Simulation summary

Task: estimate the DFT-HSE06 result for Hf2MoPd (Fm-3m).
Answer: density of states within about 0.2 eV of the Fermi energy 0.321 states/eV per atom and mean carrier speed at the Fermi energy 4.608 10⁵ m/s

Task: estimate the SCAN+rVV10 result for V (P6/mmm).
Answer: volume per atom 13.3 A^3/atom
Experimentally, V (Im-3m) has a volume of 13.73 Å³/atom (diffraction).

Q: What does DFT-PBEsol give for Nb4B2SnO (P-6m2)?
A: The density of states within about 0.2 eV of the Fermi energy is 0.448 states/eV per atom, the G_VRH is 83.45 GPa, the polycrystalline Young's modulus (Hill) is 218.2 GPa, the elastic tensor component C11 is 306.3 GPa, the elastic tensor component C12 is 105.7 GPa and the elastic tensor component C13 is 142.6 GPa.

Q: What does DFT-HSE06 give for In2Al2P3As (R3m) (+1.5% biaxial strain in the (0001) plane) (remark: without LO-TO splitting)?
A: The highest optical phonon frequency at Γ is 440 cm-1.

Task: estimate the RS-DDH result for N2S3O2 (C2/c) (at 2 GPa).
Answer: calculated band gap 2.59 eV

Q: What does DFT-HSE06 give for magnesium indium selenide (I-42m) (+0.8% biaxial strain in the (110) plane)?
A: The lowest optical phonon frequency at Γ (imaginary shown as negative) is 65.60 cm-1.

Task: estimate the DFT (LDA) result for La3SbBi2 (P-3m1).
Answer: lowest optical phonon frequency at Γ (imaginary shown as negative) 65.38 cm-1

Q: What does DFT-PBEsol give for RbK2WS4 (I-42m)?
A: The volume per atom is 28.7 A^3/atom.